r2SCAN run on MoMg₃O₆ [R3, rhombohedral] finished: shear modulus of elasticity = 79 GPa, elastic modulus (E) = 202 GPa
r²SCAN+rVV10 run on CdAl12O19 [P63/mmc], (10-10) surface finished: surface energy = 2.33 J/m²
r2SCAN run on GaSr₃N₃ [P6₃/m, hexagonal] finished: electronic contribution to the dielectric constant from r2SCAN = 6.08
r²SCAN+U run on Au₂ZnO₄ [I4₁/amd, tetragonal] finished: E_form = -0.60 eV per atom
HSE06 run on PdZnF₆ [R3̄, rhombohedral] finished: calculated smallest direct band-gap energy Eg,dir = 3.87 eV
r²SCAN, for the best-conducting or the mean polarisation run on LaGeBi [Cmcm, orthorhombic] (remark: above a zero of ε1 at 2.39 eV that is too damped to count) finished: energy of the first plasmon for the polarisation of highest conductivity or averaged over polarisations = 13.84 eV
r2SCAN run on calcium stannate [Pnma, orthorhombic] finished: electronic contribution to the dielectric constant from r2SCAN = 3.94
r2SCAN run on cubic Pd₃Np finished: atomic volume = 17.6 Å³ per atom [measured: volume = 17.17 Å³/atom (diffraction)]
r2SCAN run on Mg₂Ge₃O₈ [C2/m, monoclinic] (remark: without LO-TO splitting) finished: highest Γ-point phonon frequency = 770 cm-1
r2SCAN run on YRhO3 [Pnma] finished: atomic volume = 11.4 Å³ per atom
r²SCAN+rVV10 run on Cr2TiTe4 [C2/m] finished: atomic volume = 24.9 Å³ per atom
HSE06 run on MnMgTe₂ [P4̄m2, tetragonal], temperature: 300 (remark: without scattering by spins) finished: BTE-calculated κ_latt in the direction of easiest heat flow at 300 K (DFT-HSE06) = 12.93 W/(m K), direction-averaged LTC in the isotopically pure limit at 300 K (phonon BTE at the HSE06 level) = 12.54 W/(m K), κ_lat (a axis, 300 K, HSE06 BTE) = 11.80 W/(m K), lattice thermal conductivity along the b axis at 300 K from the Boltzmann transport equation with HSE06 = 11.80 W/(m K), c-axis κl at T = 300 K obtained by solving the BTE at the HSE06 level = 12.93 W/(m K)
HSE06 run on BeLiAs [P4/nmm, tetragonal] finished: calculated E_gap = 1.58 eV
PBEsol run on In₄Zr₃Li [I4/mmm, tetragonal] finished: E_form = -0.36 eV per atom
r²SCANh run on CuErSe₂ [P3m1, trigonal] (remark: 4f levels left out) finished: calculated E_gap = 2.01 eV
r2SCAN run on Fe6CoSi [R-3m], (10-11) surface finished: surface energy = 2.39 J/m²